ScAl5N6 (P-4m2, tetragonal), ε_biax = -0.8% in the (110) plane | MS1 | V/N 11 A^3/atom
Fr2AgAsCl6 (Fm-3m) | MS-B86bl | harmonic average of the effective mass of holes over crystal directions 0.491 m0
InHOS (P21/m, monoclinic) | DFT-LDA | theoretical electronic band gap 1.3 eV
Rh2CdZn3 (Cmmm) | HSE06 hybrid DFT | V/N 15 A^3/atom
ScYSe3 (P21/m, monoclinic), constrained to the ScBiSe3 lattice | HSE06 hybrid DFT | avg. NN distance rNN 2.715 Å | avg. NN distance at the Y site (6 neighbors) 2.923 Å
KAgSnCl6 (P312, trigonal) | r2SCAN meta-GGA | theoretical min. direct gap 2.216 eV
SnTi2O (Cmmm, orthorhombic) | r2SCAN meta-GGA | softest optical mode frequency at q = 0 (negative if unstable) 96.74 cm⁻¹
ZrZnGa2 (P4/mmm, tetragonal) | HSE06 hybrid DFT | Debye temperature (elastic) 406.6 K
LaSi3Ge2 (Imm2) | HSE06 hybrid DFT | theoretical electronic band gap 0.0 eV
Pd3InCu2 (P-3m1) | MACE-MPA-0 (machine-learned potential) | E_form -0.1 eV/atom
Ge3PbC4 (Pm, monoclinic) | PET-OMAD-S (machine-learned potential) (remark: without LO-TO splitting) | highest Γ-point phonon frequency 1122 cm⁻¹
In2AlP2As (I-4m2) | MN15-L | theoretical min. direct gap 1.635 eV
Sc2HfN (Immm, orthorhombic) | r2SCAN+SOC | V/N 18 A^3/atom
Ti2TaC3 (Immm, orthorhombic) | rMS-RPBEl | E_form -0.9 eV/atom
Cd2Be3S3Se2 (Imm2, orthorhombic) | PET-OMAD-S (machine-learned potential) | bulk modulus B0 72 GPa
Sc2TiB6 (P6/mmm, hexagonal) | OFR2 | E_form -0.9 eV/atom
LiCu2VSe3S (Cm, monoclinic) | HLE16 (remark: doubtful) | harmonic average of the effective mass of holes over crystal directions 1.015 m0
Mg3Hf2TiIr3Ga3 (Imm2, orthorhombic) | PBEsol+DMFT | maximum long-time d-shell magnetic moment in the paramagnetic phase 0.000 μ_B | maximum equal-time d-shell moment 1.626 μ_B
LaGaSi (P-6m2) | DFT (PBEsol) | DOS within ~0.2 eV of EF 0.269 states/eV per atom | Drude plasma energy ħω_p along the c axis 2.309 eV | direction-averaged ρλ 34.93 10⁻¹⁶ Ω m² | in-plane ρ0 × λ (⊥ c) 30.79 10⁻¹⁶ Ω m² | ρλ along the c-axis 47.78 10⁻¹⁶ Ω m²
Pd3Ag (Pm-3m, cubic) | vdW-DF2 | softest optical mode frequency at q = 0 (negative if unstable) 109.9 cm⁻¹
SrSe3 (Pc, monoclinic) | r2SCAN meta-GGA (remark: doubtful) | electron band mass 0.39 m0
ilmenite-type ZnGeO3 (R-3), +2.4% biaxial strain in the (0001) plane, other dimensions held | DFT (PBEsol) | strain-induced change in total energy 17.39 meV/atom | average of the two in-plane principal stresses (tension taken as positive) 11.10 GPa
TiWMo2Si8 (P4/mmm, tetragonal) | rev-vdW-DF2 | E_form -0.4 eV/atom
AgAcPb2Se4 (I4/mmm, tetragonal), constrained to the NaAcPb2Se4 lattice | r2SCAN meta-GGA | softest optical mode frequency at q = 0 (negative if unstable) -43.70 cm⁻¹
ZnPInS4 (Imma, orthorhombic) | HSE06 hybrid DFT | theoretical min. direct gap 1.786 eV
β-PbO (Pbcm), +1% biaxial strain in the (100) plane, other dimensions held | HSE06 hybrid DFT | theoretical min. direct gap 3.295 eV [observed: unstrained PbO (P4/nmm): smallest direct gap = 2.84 eV (300 K, optical absorption)]
GaAl2PBi2 (Imm2, orthorhombic) | DFT-LDA | V/N 27 A^3/atom
CsMgAs (P4/nmm, tetragonal) | DFT-LDA | theoretical min. direct gap 1.070 eV
KRb3Br2Cl2F4 (Amm2, orthorhombic) | r2SCAN meta-GGA | total (electronic + ionic) dielectric constant 8
BiSbSSe2 (C2/m, monoclinic) | HSE06+D3(BJ) | theoretical electronic band gap 0.2 eV
Mg2Sc3AlO8 (R-3m, rhombohedral) | MACE-MPA-0 (machine-learned potential) | V/N 12 A^3/atom
Nb3Al5 (Cmmm, orthorhombic) | DFT (PBEsol) | intrinsic resistivity at 300 K 21 uOhm cm